B2 VRu in Pm-3m, cubic
functional: GGA-PBEsol
mean atomic volume: 13.1 Å3/atom
measured: volume 13.37 Å³/atom (diffraction)

MgMoN2 in P63/mmc, hexagonal, Lu_Mo defect, site fraction 1/8
functional: TASK
maximum atom-resolved spin moment: 0.238 μ_B

baddeleyite-type TaNO, Re_Ta defect, site fraction 1/8
functional: r²SCAN
remark: doubtful: two programs disagree under PBEsol
maximum atom-resolved spin moment: 1.507 μ_B

Ca2PdAl3 in P63/mmc, hexagonal, (10-10) surface plane, d_slab = 4.8 Å
functional: HSE03
remark: doubtful: it includes the strain energy of another functional's geometry
γ_surf: 0.87 J/m^2

ScHfZr2N in P2/m, monoclinic, Ti_Zr defect, site fraction 1/12
functional: r²SCAN
near-Fermi-level density of states (DOS, window half-width ≈ 0.4 eV): 0.853 states/eV per atom

Ba8Ir4Al3Ga in R3m, rhombohedral
functional: PET-OMAD-S (machine-learned potential)
formation energy per atom: -0.35 eV atom⁻¹

AlBN2 in Pc, monoclinic, (010) surface plane, d_slab = 16.9 Å
functional: r2SCAN+rVV10
ionization potential: 5.24 eV

Y3Sc3In2N8 in Pm, monoclinic, Hg_In defect (site 1 of 2), site fraction 1/4
functional: optB86b-vdW
remark: doubtful: the moment doesn't fit the electron count, so bands are partly filled on this k-mesh
total spin moment m_s of the cell: 0.625 μ_B
maximum atom-resolved spin moment: 0.063 μ_B